Calculated properties

InAgBr2 in R3m; DFT (PBEsol); density 4.503 g/cm³; mean distance to the nearest neighbour 2.755 Å; lattice constant a 4.358 Å; lattice constant c 25.73 Å; mean distance from the In site to its 4 nearest neighbours 3.121 Å
orthorhombic Hf2S3Se in Imm2, orthorhombic; r2SCAN+D3(BJ); density 6.445 g/cm³; mean distance to the nearest neighbour 2.556 Å; lattice constant a 3.548 Å; lattice constant b 25.17 Å; lattice constant c 6.140 Å; mean distance from the Hf site to its 6 nearest neighbours 2.586 Å
H4CoO2Cl2 in C2/m; DFT (PBEsol); density 2.437 g/cm³; mean distance to the nearest neighbour 1.348 Å; lattice constant a 8.464 Å; lattice constant b 8.098 Å; lattice constant c 3.525 Å; β of the conventional cell 110.7 °; vs experiment: density 2.477 g/cm³ (298 K, specific gravity 25/25 C), a = 7.315, b = 8.544, c = 3.581 Å (electron diffraction, on the paper's own axes)
monoclinic ReMoSe4 in Cm, monoclinic; rev-vdW-DF2; density 8.138 g/cm³; mean distance to the nearest neighbour 2.523 Å; lattice constant a 13.24 Å; lattice constant b 3.254 Å; lattice constant c 5.730 Å; β of the conventional cell 98.59 °
orthorhombic Ge7C in Amm2, orthorhombic; DFT (PBEsol); density 5.397 g/cm³; mean distance to the nearest neighbour 2.241 Å; lattice constant a 3.832 Å; lattice constant b 7.687 Å; lattice constant c 10.87 Å; mean distance from the C site to its 4 nearest neighbours 2.152 Å
MgSnZn2O4 in Pm; DFT (PBEsol); density 5.241 g/cm³; mean distance to the nearest neighbour 1.996 Å; lattice constant a 5.470 Å; lattice constant b 3.326 Å; lattice constant c 5.897 Å; β of the conventional cell 94.06 °
hexagonal WO2 in P6_3/mmc, hexagonal; PBE+D3(BJ); density 10.36 g/cm³; mean distance to the nearest neighbour 2.045 Å; lattice constant a 2.824 Å; lattice constant c 10.02 Å; mean distance from the W site to its 6 nearest neighbours 2.045 Å; vs experiment: WO2 (monoclinic, P21/c): density 10.8 g/cm³ (298 K)
tetragonal Mg2MnLa in P4/mmm, tetragonal; DFT (PBEsol); density 4.453 g/cm³; mean distance to the nearest neighbour 2.944 Å; lattice constant a 3.315 Å; lattice constant c 8.227 Å; mean distance from the Mg site to its 5 nearest neighbours 2.883 Å